{"compound": "HfNiSi2", "space_group": "Pmn21", "method": "BEEF-vdW", "volume [Å³/atom]": 14}
{"compound": "Hf2Ir2Co2InZn", "space_group": "P-4m2", "method": "PBEsol", "volume [Å³/atom]": 15}
{"compound": "Pd3RhNi", "space_group": "Cm", "method": "PBEsol", "volume [Å³/atom]": 14}
{"compound": "HoIn2O4Cl", "space_group": "P4/mmm", "method": "r2SCAN", "remark": "doubtful: the cell isn't fully relaxed", "volume [Å³/atom]": 16}
{"compound": "β-NiMn", "method": "r2SCAN", "volume [Å³/atom]": 12, "experimental value": "volume = 13.23 Å³/atom (diffraction)"}
{"compound": "TiCr2TaC2", "space_group": "P63/mmc", "method": "HSEsol", "remark": "doubtful: the cells may be in different spin or electronic states, so their differences needn't come from the stated change", "volume [Å³/atom]": 11}
{"compound": "Ti2NbVSi4", "space_group": "Pmmm", "system": "-4.5% (010) biaxial strain", "method": "PBEsol", "volume [Å³/atom]": 13}
{"compound": "Ca2GeS4", "space_group": "P21/m", "system": "-1.2% uniaxial strain along [001]", "method": "HSE06", "volume [Å³/atom]": 23}
{"compound": "NbCu3", "space_group": "Fm-3m", "method": "mBEEF", "volume [Å³/atom]": 13}
{"compound": "Cl", "space_group": "Pbca", "system": "at 6 gigapascals", "method": "r2SCAN+rVV10", "volume [Å³/atom]": 21, "experimental value": "Cl (Cmce) at ambient pressure: volume = 29.05 Å³/atom (diffraction)"}
{"compound": "Ca2MgAuN", "space_group": "P4/mmm", "method": "HSE06", "volume [Å³/atom]": 20}
{"compound": "RbUO3Cl", "space_group": "P21/m", "system": "ε_[100] = +3%, uniaxial", "method": "PET-OMat-S (machine-learned potential)", "volume [Å³/atom]": 22, "experimental value": "unstrained RbUO3Cl (P21/m): volume = 20.88 Å³/atom (296 K, diffraction)"}
{"compound": "SiSe2", "space_group": "I-42d", "system": "at 6 gigapascals", "method": "HSE06", "volume [Å³/atom]": 22, "experimental value": "SiSe2 (Ibam) at ambient pressure: volume = 28.25 Å³/atom (diffraction)"}
{"compound": "CSi7", "space_group": "I-42m", "method": "LDA", "volume [Å³/atom]": 17}
{"compound": "Sr3WO6", "space_group": "C2/m", "system": "+1% (010) biaxial strain", "method": "PBEsol", "volume [Å³/atom]": 15}
{"compound": "Pd6NiBi", "space_group": "P4/mmm", "system": "ε_[001] = +2%, uniaxial", "method": "LDA", "volume [Å³/atom]": 15}
{"compound": "Y4P3Bi", "space_group": "Pm-3m", "system": "at 1 gigapascals", "method": "HSE06", "volume [Å³/atom]": 25}
{"compound": "W2Mo2Ni", "space_group": "P1", "system": "-1.5% (001) biaxial strain", "method": "EAM (force field)", "volume [Å³/atom]": 15}
{"compound": "Ta2Nb7", "space_group": "C2/m", "system": "at 2 gigapascals", "method": "HSE12s", "volume [Å³/atom]": 18}
{"compound": "LaMoN3", "space_group": "Ama2", "method": "WC", "volume [Å³/atom]": 16}
{"compound": "Nb4C5", "space_group": "I4/m", "method": "MACE-MPA-0 (machine-learned potential)", "volume [Å³/atom]": 12}
{"compound": "SO2", "space_group": "Aea2", "system": "at 3 gigapascals", "method": "HSE06+D3", "volume [Å³/atom]": 15, "experimental value": "SO2 (Aea2) at ambient pressure: volume = 18.45 Å³/atom (143 K, diffraction)"}
{"compound": "Lu3CuO6", "space_group": "P-1", "system": "ε_[010] = -1.5%, uniaxial", "method": "MACE-MPA-0 (machine-learned potential)", "volume [Å³/atom]": 12}
{"compound": "ordered CaAl0.5Ga0.5N", "space_group": "P4mm", "method": "SevenNet-0 (machine-learned potential)", "volume [Å³/atom]": 16}